crystal, space group, case, method, computed band-gap energy [eV], experiment
Ga4N3As, "P3m1, #156", -3% axial strain in the [1-100] direction, HSE06 hybrid DFT, 0.00, -
SrCuInS3, Cmcm, -, HSE06 hybrid DFT, 1.60, -
Au3YB2, "P6/mmm, #191", -, DFT-LDA, 0.00, -
Ni4PtMn, "Cmmm, #65", +1.5% axial strain in the [100] direction, r2SCAN meta-GGA, 0.00, -
GaAlCaSr, "F-43m, #216", -, OFR2, 0.00, -
PtLu2O2, "I4/mmm, #139", -, HSE06 hybrid DFT, 0.00, -
lanthanum sulfide (La2S3), "C2/m, #12", -, GGA-PBEsol, 2.00, La2S3 (phase not stated): band gap 2.91 eV
AuCuC8N6, "Cm, #8", -, HISS, 4.93, -
gallium(III) telluride (Ga2Te3), "Imm2, #44", -, PBE0, 1.64, "Ga2Te3 (sphalerite type, F-43m): band gap 1.1 eV"
Au3RbS2, "P-3m1, #164", -, HSE06 hybrid DFT, 2.90, -
SrMg2AsBi, P3m1, on the lattice of CaMg2AsBi, B3PW91, 1.72, -
ordered Cd0.5Zn0.5Se, "Pmc2_1, #26", -, evGW@r2SCAN, 2.21, "Cd0.5Zn0.5Se (alloy, F-43m): band gap 2.1 eV (experimental value quoted from Adachi's 2009 compilation)"
BiNa2H, "I4mm, #107", -, HSE06 hybrid DFT, 1.00, -
AgCoTi4, "P4/mmm, #123", -, PBEsol+SOC, 0.00, -
ordered Mg0.5Cd0.5S, "R3m, #160", -0.5% axial strain in the [0001] direction, GW (G0W0@HSE06), 3.56, -
GaTlRb2Se6, "Cm, #8", -, HSE06 hybrid DFT, 0.00, -
ordered In0.6Ga0.4P, "I-4m2, #119", -, AK13, 1.89, -
ZnRuTiHf, "I4/mmm, #139", -, HSE06 hybrid DFT, 0.00, -
tungstenite (tungsten disulfide), "P6_3/mmc, #194", +2% axial strain in the [1-100] direction, HSE06+D3(BJ), 1.48, "unstrained WS2 (2H, P63/mmc): band gap 1.35 eV"
Au3Li, P4/mmm, on the lattice of Au3Zn, DFT-LDA, 0.00, -
Zr2N, I41/amd, -, TM, 0.00, -
Mg3ZnSeTe2S, "Pm, #6", -, HSE06 hybrid DFT, 2.42, -
K2HgSiS3Se, Cm, -, HSE06 hybrid DFT, 2.00, -
SiGe, Fmmm, -, r2SCAN meta-GGA, 0.20, "Si0.5Ge0.5 (alloy, amorphous): optical gap 1.43 eV (film, hydrogenated a-Si,Ge:H, about 50 at.% Ge, magnetron sputtered, Tauc plot)"